DFT results

Mg2TiIn3S8 (R-3m), Al substituting for Mg, 1 in 4 | r2SCAN meta-GGA | density of states within about 0.4 eV of the Fermi level 0.192 states/eV per atom | spin polarisation near the Fermi level 69.17 % | net spin moment of the cell 2.862 μB | largest spin moment on one atom 1.065 μB
Ru6Al5P (Immm) | SevenNet-l3i5 (machine-learned potential) | bulk modulus 217 GPa
chalcopyrite CdGeP2, Nb(Ge) defect, 1 in 8 | HSE06 hybrid DFT | lattice constant a 5.761 Å | lattice constant c 10.95 Å | mean distance from the doped site to its 4 nearest neighbours 2.408 Å | change in volume per atom 1.004 %
GaAsS3Se (P1), neutral As vacancy, 36-atom cell | WC | net spin moment of the cell 1 μB | largest spin moment on one atom 0.311 μB
Rb2AgFeF6 (Fm-3m, No. 225), Hg(Ag) defect, 1 in 4 | revTPSS (remark: not the ground state) | largest spin moment on one atom 4.127 μB
BaAg2Al (R-3m), (11-20) surface, 11.4 Å film | HSE06 hybrid DFT | work function 3.1 eV
BaVSn2F8 (P-1), (010) surface, 16.5 Å film | HSE06 hybrid DFT | electron affinity 2.2 eV
Cd4MgS3TeSe (Cm, No. 8) | r2SCAN meta-GGA | energy of formation -0.9 eV per atom
GeCu2O4 (Fddd, No. 70), W(Cu) defect, 1 in 8 | DFT (PBEsol) (remark: doubtful: the moment doesn't fit the electron count, so bands are partly filled on this k-mesh) | calculated gap between filled and empty levels 0.000 eV
Rh3Cu (P-6m2, No. 187), (11-20) facet, 4.0 Å film | HSE06 hybrid DFT | work function 4.2 eV
Nb2AgF12 (P-1, No. 2) | r²SCAN+D3(BJ) | energy of formation -2.9 eV per atom
CaMgGa3 (I-4m2, No. 119), (100) facet, 8.5 Å film | r2SCAN meta-GGA | surface energy 0.9 J/m²
Cu4Hg2Si2Te5S3 (P1) | r2SCAN meta-GGA (remark: doubtful) | hole mass (harmonic mean over directions) 0.298 m_e
Zn2TiO4 (Imma), Li substituting for Zn (4-fold site), 1 in 8 | DFT (PBEsol) (remark: doubtful) | net spin moment of the cell 0.116 μB | largest spin moment on one atom 0.018 μB
delafossite CuGaO2 (R-3m), Mo substituting for Ga, 25% Mo | TASK | net spin moment of the cell 3 μB | largest spin moment on one atom 2.551 μB
Co2AgAl2 (R3m, No. 160), neutral Va(Co) defect (next to 6 Al and 6 Co), 35-atom cell, from the pure elements | PET-OMat-S (machine-learned potential) | defect formation energy 1.2 eV
CaLaCo4As4 (P4/mmm) | DFT (PBEsol) (remark: without LO-TO splitting) | top optical phonon 286 cm⁻¹
LaAg2Sn2 (I4/mmm, No. 139), (100) facet, 6.8 Å film | r²SCAN+SOC | calculated band gap 0.0 eV
Sb3Te2Se2 (C2/m, No. 12), (010) facet, 10.7 Å film | r²SCAN+D3(BJ)-ATM (remark: doubtful) | work function 4.5 eV
TiNbAl2 (P4/mmm), Ta substituting for Nb, 1 in 8 | rev-vdW-DF2 | density of states within about 0.4 eV of the Fermi level 0.630 states/eV per atom
kyanite (Al2SiO5) (P-1) | SCAN (remark: doubtful: it includes the strain energy of another functional's geometry) | energy of formation -3.3 eV per atom [lab value: formation enthalpy = -2593.8 kJ/mol, or -3.3604 eV/atom (kyanite, 298.15 K)]
Pd3Te8 (R-3, No. 148), Sn(Pd) defect, 1 in 9 | DFT (PBEsol) | substitution energy 1.2 eV
zircon (ZrSiO4) | PBEsol0 | calculated widest gap near the Fermi level 7.154 eV | calculated gap between filled and empty levels 7.154 eV [lab value: band gap = 6.5 eV (body-centred tetragonal, approximate experimental value)]
La2Ni9Si (Cmmm), neutral Ni vacancy (site 2 of 4), 36-atom cell | HSE06 hybrid DFT | density of states within about 0.4 eV of the Fermi level 0.487 states/eV per atom
GaSeS (P1, No. 1), neutral Va(Ga) defect (next to 2 S and 2 Se), 36-atom cell, from the pure elements | SCAN+rVV10 (remark: doubtful: it includes the strain energy of another functional's geometry) | defect formation energy 2.8 eV
CdZn3S4 (P-4m2, No. 115) | WC | calculated widest gap near the Fermi level 1.562 eV | calculated gap between filled and empty levels 1.562 eV [lab value: Cd0.25Zn0.75S (alloy, P63mc): band gap = 3.2 eV (film, optical absorption)]
MgNi3 (P6_3/mmc, No. 194), (0001) facet, 8.2 Å film | SOGGA (remark: doubtful) | net moment 0.4 μB per atom
Ti2Ir5Rh (I4/mmm, No. 139) | r2SCAN meta-GGA | density 16.84 g/cm³ | mean distance to the nearest neighbour 2.724 Å | lattice constant a 5.447 Å | lattice constant c 7.706 Å | mean distance from Ir to its 12 nearest neighbours 2.724 Å | mean distance from Rh to its 12 nearest neighbours 2.724 Å
Cu5Ge (Cmmm), (100) surface, 7.3 Å film | r2SCAN meta-GGA | work function 4.6 eV
Mg5Ag4Cu (P4/mmm, No. 123), (110) facet, 9.1 Å film | r2SCAN meta-GGA | mean distance to the nearest neighbour 2.760 Å | distance between the film's outermost nuclei 7.064 Å | shortest distance between two atoms 2.601 Å
CaGeTe2 (Pm), B substituting for Ge, 1 in 8 | HSE06 hybrid DFT | calculated widest gap near the Fermi level 0.600 eV | calculated gap between filled and empty levels 0.464 eV | net spin moment of the cell 1 μB | largest spin moment on one atom 0.396 μB
MgY4Rh5 (P4/mmm, No. 123), Ti(Y) defect (14-fold site), 1 in 16 | r2SCAN meta-GGA | lattice constant a 3.348 Å | lattice constant c 16.63 Å | mean distance from the doped site to its 14 nearest neighbours 3.004 Å | change in volume per atom -1.406 %